Q: What does r2SCAN+rVV10 give for bismuth sulfide bromide [Pnma]?
A: The volume per atom is 29.1 Å3/atom.
In experiments on it, the volume is 26.00 Å³/atom (diffraction).

Task: estimate the DFT-r2SCAN result for TiCo2Ni [P4/mmm].
Answer: volume per atom 11.6 Å3/atom

Q: What does r2SCAN+rVV10 give for CaSiHF7 [Cm]?
A: The volume per atom is 12.0 Å3/atom.

Task: estimate the r2SCAN+D4 result for GaPH3I3 [R3].
Answer: volume per atom 27.9 Å3/atom

Q: What does r2SCAN+rVV10 give for Ba2ZnTeO6 [R-3m]?
A: The volume per atom is 13.9 Å3/atom.

Q: What does optB86b-vdW give for CaSeO4 [I41/a]?
A: The volume per atom is 12.5 Å3/atom.

Q: What does DFT-PBE give for CaMgPb [P4/nmm]?
A: The volume per atom is 28.9 Å3/atom.

Task: estimate the DFT-r2SCAN result for beryllium diboride [P63mc].
Answer: volume per atom 7.6 Å3/atom

Q: What does DFT-r2SCAN give for Ta3GaB4 [Pmmn]?
A: The volume per atom is 10.9 Å3/atom.

Task: estimate the DFT-r2SCAN result for Ba2LaSbO6 [C2/m].
Answer: volume per atom 16.2 Å3/atom

Task: estimate the DFT-r2SCAN result for BiAuO2 [Cmcm].
Answer: volume per atom 17.7 Å3/atom

Task: estimate the r2SCAN+rVV10 result for SrZnAs2 [Imm2].
Answer: volume per atom 22.7 Å3/atom

Task: estimate the DFT-r2SCAN result for NaGeIO6 [P312].
Answer: volume per atom 12.5 Å3/atom

Q: What does r2SCAN+D4 give for NbVO5 [Pmn21]?
A: The volume per atom is 13.0 Å3/atom.

Q: What does r2SCAN+rVV10 give for BaGa2Te4 [Cccm]?
A: The volume per atom is 34.9 Å3/atom.

Q: What does DFT-r2SCAN give for K2AgSbS3 [P213]?
A: The volume per atom is 28.4 Å3/atom.

Task: estimate the r2SCAN+D4 result for ferroelectric LiNbO3 [R3c].
Answer: volume per atom 10.5 Å3/atom
Experimentally, it has a volume of 10.62 Å³/atom (293 K, diffraction).

Q: What does DFT-r2SCAN give for V2WO8 [Cm]?
A: The volume per atom is 13.0 Å3/atom.

Q: What does r2SCAN+rVV10 give for rhombohedral PrOF?
A: The volume per atom is 15.2 Å3/atom.

Q: What does DFT-r2SCAN give for Ni3PbBiSe2 [R-3m]?
A: The volume per atom is 18.8 Å3/atom.

Q: What does DFT-r2SCAN give for Li2CdGe3 [I-42d]?
A: The volume per atom is 19.1 Å3/atom.

Task: estimate the DFT-r2SCAN result for Ca2ScAsS2 [I4/mmm].
Answer: volume per atom 22.1 Å3/atom

Task: estimate the r2SCAN+rVV10 result for NaAs3O4Cl2 [P1].
Answer: volume per atom 16.6 Å3/atom

Q: What does DFT-HSE06 give for LiLaO(OH)2 [P21/m]?
A: The volume per atom is 15.1 Å3/atom.